Simulation summary

1. TiSi2C3 (space group P3m1), -3% uniaxial strain along [0001], other dimensions held: evGW0@r2SCAN calculated bandgap energy 1.77 eV
2. BiAlO3 (space group Cm, no. 8), on the lattice of BiGaO3: DFT-PBEsol calculated bandgap energy 2.17 eV
3. W3VCN (space group Imm2, no. 44), -1.5% biaxial strain in the (010) plane: DFT-HSE06 calculated bandgap energy 0.00 eV
4. SnTa2O6 (space group C2/c): HSEsol calculated bandgap energy 2.95 eV
5. strontium thioaluminate (space group I422, no. 97), +1.6% biaxial strain in the (110) plane: DSH calculated bandgap energy 5.79 eV
6. Zn3STe2 (space group P-3m1, no. 164): r2SCAN+D3(BJ) calculated bandgap energy 0.00 eV
7. ordered Cs0.5Na0.5MgSb0.25As0.75 (space group I4mm, no. 107): DFT-PBEsol calculated bandgap energy 0.88 eV
8. In4GaP4Sb (space group Imm2): SOGGA (remark: doubtful: the gap is so narrow that the bands may be crossed or inverted) calculated bandgap energy 0.11 eV
9. HfSnPtSe6 (space group R3, no. 146): HSE06+D3(BJ) calculated bandgap energy 1.10 eV
10. Nb4C2PS (space group P-6m2): SOGGA11 calculated bandgap energy 0.00 eV
11. ordered In0.5Al0.5Sb (space group P3m1, no. 156), -1.5% biaxial strain in the (0001) plane: GW (G₀W₀@PBEsol) calculated bandgap energy 0.95 eV
12. IGZO (space group R3m, no. 160), -1% biaxial strain in the (0001) plane: vdW-DF3-opt2 calculated bandgap energy 1.11 eV; vs experiment: unstrained InGaZnO4 (R-3m): band gap = 3.27 eV (powder, optical gap)